DFT results

formula & symmetry & case & experiment & functional & remark & result \\
\hline
Sb & R-3m & - & Sb (amorphous): band gap = 0.1 eV & MGGAC & - & calculated band-gap energy 0.00 eV \\
PbSnO3 & I4/mcm & (001)-plane biaxial strain: +1.5%, cell clamped out of plane & unstrained PbSnO3 (Fd-3m): band gap = 2.8 eV (powder, UV-vis diffuse reflectance) & LAK & - & calculated direct gap E_g,dir 2.671 eV \\
Y3Co2Sn3 & C2/m & - & - & DFT (r2SCAN) & - & volume 22.3 Å^3/atom \\
MAX-phase Nb2GaC & - & uniaxial [0001] strain of -0.5% & - & DFT (r2SCAN) & - & mean density of states in a window of roughly ±0.2 eV centred on E_F 0.423 states/eV per atom; ΔE vs. the undeformed cell 0.232 meV/atom; uniaxial normal stress (compression negative) -0.972 GPa \\
Cr3Pt7 & C2/m & - & - & hybrid DFT (HSE06) & doubtful: it includes the strain energy of another functional's geometry & ΔE_f -0.36 eV per atom \\
GaIn4AsBi4 & R3m & - & - & DFT (r2SCAN) & - & ΔE_f -0.06 eV per atom \\
TaMoIrRh & Pmmm & lattice parameters set to WMoIrRh values & - & DFT (PBEsol) & - & incompressibility 340 GPa \\
C2H9N4O4P & Cc & - & - & r2SCAN+D3(BJ) & - & calculated direct gap E_g,dir 5.468 eV \\
RhPt3Cu2Al3 & Pmm2 & - & - & DFT (r2SCAN) & - & volumetric mass density 10.27 g/cm³; mean nearest-neighbor separation 2.459 angstrom; a-axis lattice constant 4.136 angstrom; lattice constant b 4.251 angstrom; lattice parameter c 8.243 angstrom; mean distance between the rhodium site and the 10 closest atoms 2.579 angstrom \\
FePdP & P4/nmm & - & - & DFT (PBEsol) & - & mean density of states in a window of roughly ±0.2 eV centred on E_F 1.018 states/eV per atom; largest atomic spin magnetic moment 0.360 μ_B \\
Mg3ZnAl2P2N8 & P1 & - & - & DFT (r2SCAN) & - & calculated band-gap energy 3.70 eV \\
ScFeC2 & Amm2 & on the lattice of ErFeC2 & - & LDA+U & - & magnetization M 0.08 μB per atom \\
CoCrS2Br2 & - & isolated sheet, uniaxially strained by -1% along a shortest lattice vector & - & hybrid DFT (HSE06) & - & largest atomic spin magnetic moment 2.790 μ_B \\
Fe5BiSe4 & Immm & - & - & DFT (r2SCAN) & not the ground state & volume 19.0 Å^3/atom \\
Ta4W3Ru & Fmmm & - & - & MACE-MPA-0 (machine-learned potential) & - & volume 16.8 Å^3/atom \\
Ba4PtTeI2 & P2/m & - & - & DFT (PBEsol) & - & mean density of states in a window of roughly ±0.2 eV centred on E_F 0.783 states/eV per atom \\
Mo3ReS6Te2 & Imm2 & biaxial ε_∥ = +1.5%, (010) plane & - & r2SCAN+D3(BJ) & - & volume 20.0 Å^3/atom \\
Al3Te4 & C2/m & - & - & PET-OMat-S (machine-learned potential) & - & volume 27.2 Å^3/atom \\
LuZrNO2 & Imma & - & - & B1WC & - & strong optical absorption onset E_onset at 10 μm⁻¹ 3.444 eV; reflectance (589 nm) 19.43 %; 589 nm refractive index 2.573; extinction coefficient k at 589 nm 0.085; 193 nm refractive index 2.254; extinction coefficient k at 193 nm 0.984 \\
Ca3Au2Zn2Sb4 & P-3m1 & biaxial ε_∥ = +2.4%, (0001) plane & - & PET-MAD-S 1.6 (machine-learned potential) & - & ΔE vs. the undeformed cell 14.82 meV/atom; average in-plane stress (σ_xx + σ_yy)/2 (tensile > 0) 3.022 GPa \\
BeCd3S4 & I-42m & +2% uniaxial strain along [110] & - & PBEsol0 & - & calculated direct gap E_g,dir 3.185 eV \\
Cs2NiTeO6 & P-3m1 & at 8 GPa & - & evGW@r2SCAN & - & calculated band-gap energy 4.94 eV \\
Hg6S4SeTe & P3m1 & - & - & Stillinger-Weber (force field) & - & elastic stiffness constant C44 18.74 GPa; isotropic Poisson ratio (VRH) 0.350; polycrystalline longitudinal sound velocity 3.291 km/s; polycrystalline shear wave velocity 1.581 km/s; Debye temperature from elastic constants 176.8 K \\
Ba2SrCl6 & P-62m & - & - & vdW-DF3-opt2 & without LO-TO splitting & top zone-centre optical mode 233 1/cm \\